Calculated properties

Calculations on orthorhombic perovskite rubidium niobate with HSE06@PBE yield a calculated band gap of 4.03 eV.

Calculations on TiSiC2 (P3m1) (-3% uniaxial strain along [0001]) with optB88-vdW yield a calculated band gap of 1.28 eV.

Calculations on MoF3 (R-3c) with r²SCAN yield a calculated band gap of 2.52 eV.

Calculations on MgSnZn2O4 (C2/m) with LDA yield a calculated band gap of 1.18 eV.

Calculations on Ge3HfO8 (Immm) with GW (G0W0 from PBE) yield a calculated band gap of 3.49 eV.

With PBE, we obtain for a two-dimensional crystal of Bi3SbSe6 a calculated band gap of 0.70 eV.

With HSEsol, we obtain for cubic BaTiO3 (Pm-3m) a calculated band gap of 3.04 eV. Experiment gives it a band gap of 3.41 eV (thermal gap from high-temperature equilibrium conductivity (above 600 C), conductivity minimum vs PO2).

Calculations on hafnium silicate (HfSiO4) (F-43m) ((001) biaxial strain, ε = -2.4%) with HSE06@PBE yield a calculated band gap of 6.32 eV. Experimentally, unstrained HfSiO4 (amorphous) has a band gap of 6.0 eV.

Calculations on AlTaO4 (C2/m) (-3% biaxial strain in the (001) plane) with HSE06@PBE yield a calculated band gap of 6.05 eV.

With r²SCAN, we obtain for TiSi3O8 (P3m1) a calculated band gap of 4.72 eV.

Calculations on alpha-LiH2N (I-4) ((110) biaxial strain, ε = -4.5%) with r²SCAN yield a calculated band gap of 4.09 eV.

With HSE06@PBE, we obtain for LaLuAl2O6 (P4/mmm) a calculated band gap of 4.89 eV.

With vdW-DF2, we obtain for Rh2Se3 (R-3c) (under 1.5 GPa pressure) a calculated band gap of 0.00 eV.

With LAK, we obtain for α-ferrous sulfate (FM state) a calculated band gap of 0.92 eV.

With vdW-DF-C09, we obtain for In3GaP3Sb (Pm) a calculated band gap of 0.00 eV.

Calculations on LuSiGeNbO8 (I-4m2) with HSE06+D3(BJ)-ATM yield a calculated band gap of 4.38 eV.

Calculations on CsInMo2O8 (P-3m1) with HSE06@PBE yield a calculated band gap of 6.00 eV.

With PBE, we obtain for LiCu2Zn (P4/mmm) a calculated band gap of 0.00 eV.

With HSE06, we obtain for Sn2WSiO8 (R3m) a calculated band gap of 3.06 eV.

With GW (G0W0 from PBE), we obtain for YInAl2O6 (P-3m1) a calculated band gap of 4.45 eV.

With HSE03, we obtain for aluminum arsenate (AlAsO4) (P3_121) ((0001) biaxial strain, ε = +3%) a calculated band gap of 5.32 eV.

Calculations on IrPdSi2 (Pmc2_1) with rSCAN yield a calculated band gap of 0.00 eV.

With HSE06@PBE, we obtain for strontium gallium tantalate (Sr2GaTaO6) (Fm-3m) a calculated band gap of 5.87 eV.

With HSE06@PBE, we obtain for AlInGa2S6 (R3) (under +1.8% shear between [0001] and [1-100]) (remark: doubtful: the step to a band edge, which was taken from another method's bands, may not hold here) a calculated band gap of 1.86 eV.

Calculations on Si5CGe4 (R3m) ([0001] axis strained uniaxially by +2%) with PBEsol yield a calculated band gap of 0.00 eV.

With r²SCAN, we obtain for Ta3NbC4 (Pmmm) a calculated band gap of 0.00 eV.

With LDA, we obtain for schuetteite (Hg3SO6) (P3_121) ((0001) biaxial strain, ε = -1.2%) a calculated band gap of 0.83 eV.

Calculations on 14H-silicon carbide with HSE06@PBE yield a calculated band gap of 2.73 eV. Measurements on SiC (6-layer polytype, P63mc) find a band gap of 3.02 eV (an indirect gap, less the exciton's binding energy, at 4.2 K, by photoluminescence).

Calculations on La2In (P6_3/mmc) ((0001) biaxial strain, ε = +2%) with PBEsol yield a calculated band gap of 0.00 eV.

With WC, we obtain for tantalum dihydride (TaH2) (Fm-3m) a calculated band gap of 0.00 eV.

Calculations on InAlPBr (P4mm) with rev-vdW-DF2 yield a calculated band gap of 0.00 eV.

Calculations on RhCo11 (Pmm2) ((100) biaxial strain, ε = +3%) with PBEsol yield a calculated band gap of 0.00 eV.